YNiSi3 (Cmmm) by BLYP => cell length a 4.010 Å, lattice parameter b 21.196 Å, lattice constant c 4.055 Å [experimental value: a = 3.93, b = 21.021, c = 3.96 Å (single crystal, single-crystal X-ray diffraction, on the paper's own axes)]
2-MnP4 (P-1) by HSEsol => cell length a 5.036 Å, lattice parameter b 5.739 Å, lattice constant c 5.784 Å, unit cell angle ∠(b, c) 107.45 deg, ∠(a, c) 115.94 deg, lattice angle γ 93.88 deg [experimental value: a = 5.861, b = 5.104, c = 5.836 Å (diffraction, on the paper's own axes)]